Simulation summary

trigonal K$_2$TeO$_3$ (space group #147) by DFT (r2SCAN) → mean atomic volume 20 Å³ per atom; vs experimental value: volume 20.11 Å³/atom (diffraction)
BeBCN3 (space group Cmc21) by DFT (r2SCAN) → mean atomic volume 8 Å³ per atom
vacancy-ordered double perovskite Cs$_2$PtI$_6$ by r2SCAN+rVV10 → mean atomic volume 40 Å³ per atom; vs experimental value: volume 40.73 Å³/atom (diffraction)
tetragonal PaNSe (space group #129) by DFT (r2SCAN) → mean atomic volume 18 Å³ per atom